ordered AlP0.8As0.2 [Cm, no. 8]
functional: HSE06 hybrid DFT
atomic volume: 21.0 Å³ per atom

Ga2 Mo2 Ti1 [P4/mbm, no. 127]
functional: DFT (PBEsol)
atomic volume: 15.1 Å³ per atom

CoNi2Te2 [Ibam]
functional: MACE-MPA-0 (machine-learned potential)
atomic volume: 16.3 Å³ per atom

ZrHf2Ta2Co [I-4m2]
functional: r2SCAN meta-GGA
remark: doubtful
atomic volume: 19.0 Å³ per atom

Pd1 Si1 Zr1 [P-62m, no. 189]
functional: PET-OMat-S (machine-learned potential)
atomic volume: 16.7 Å³ per atom

Sr3Bi2 [P-3m1]
functional: DFT (PBEsol)
atomic volume: 39.2 Å³ per atom

Ba1 Mg5 Pt2 [Immm, no. 71]
functional: r2SCAN meta-GGA
atomic volume: 23.6 Å³ per atom

Ti3W2Rh [P4/mmm]
functional: PET-OMat-S (machine-learned potential)
atomic volume: 15.7 Å³ per atom

Co1 Mn1 Ni8 Pt4 [P-1, no. 2]
functional: MACE-MPA-0 (machine-learned potential)
atomic volume: 12.7 Å³ per atom

FrCsH2O2 [Cm]
functional: r2SCAN meta-GGA
atomic volume: 19.3 Å³ per atom

Al5 Co2 Ti1 [P2/m, no. 10]
functional: SevenNet-0 (machine-learned potential)
atomic volume: 13.8 Å³ per atom

Mg5Sc4 [I4/mmm]
functional: MACE-MPA-0 (machine-learned potential)
atomic volume: 23.8 Å³ per atom

Br2 I2 La1 Sc1 [Pm, no. 6]
functional: SCAN+rVV10
atomic volume: 33.6 Å³ per atom

TiTaIr2 [P4/mmm]
functional: DFT (PBEsol)
atomic volume: 15.1 Å³ per atom

Ag1 Al6 Sr1 [P4/mmm, no. 123]
functional: r2SCAN meta-GGA
atomic volume: 20.7 Å³ per atom

Ag6 Ge1 O8 S1 [I4_1/amd, no. 141]
functional: MACE-MPA-0 (machine-learned potential)
atomic volume: 14.7 Å³ per atom
expt.: volume = 14.42 Å³/atom (diffraction)

Cr2 Sc1 Te4 [C2/m, no. 12]
functional: DFT (PBEsol)
atomic volume: 25.0 Å³ per atom

Hf1 S4 W1 [C2/m, no. 12]
functional: rVV10
atomic volume: 20.3 Å³ per atom

TaMo2B2 [P4/mbm]
functional: PET-OMat-S (machine-learned potential)
atomic volume: 11.9 Å³ per atom

F2 Ra2 Te1 [I4/mmm, no. 139]
functional: r²SCAN+D3(BJ)-ATM
atomic volume: 28.9 Å³ per atom

La3NPBi [P21/m]
functional: r2SCAN meta-GGA
atomic volume: 31.3 Å³ per atom

Au1 Hg1 S1 [C2/m, no. 12]
functional: DFT (PBEsol)
atomic volume: 23.9 Å³ per atom

Bi1 K1 Pb1 [P6_3mc, no. 186]
functional: r2SCAN meta-GGA
atomic volume: 40.1 Å³ per atom

As1 Sb2 Y3 [Fmmm, no. 69]
functional: DFT (PBEsol)
atomic volume: 27.0 Å³ per atom

Ac1 La1 [P4/mmm, no. 123]
functional: r2SCAN meta-GGA
atomic volume: 41.3 Å³ per atom

La2NiTiO6 [P21/c]
functional: r2SCAN meta-GGA
atomic volume: 12.1 Å³ per atom

Al4 O12 Sc1 Y3 [Pm, no. 6]
functional: SevenNet-0 (machine-learned potential)
atomic volume: 10.3 Å³ per atom

Ba2 In6 Sn1 [P-3m1, no. 164]
functional: PET-OMat-S (machine-learned potential)
atomic volume: 31.4 Å³ per atom

ordered NaIn0.5Ga0.5S2 [I-4, no. 82]
functional: DFT (PBEsol)
atomic volume: 24.3 Å³ per atom

Dy1 Ni2 P2 [I4/mmm, no. 139]
functional: MS0
atomic volume: 13.8 Å³ per atom

Cl1 N2 Sr2 [C2/c, no. 15]
functional: DFT (PBEsol)
atomic volume: 19.2 Å³ per atom

Ir4 Ru5 [I4/mmm, no. 139]
functional: PET-MAD-S 1.6 (machine-learned potential)
atomic volume: 13.9 Å³ per atom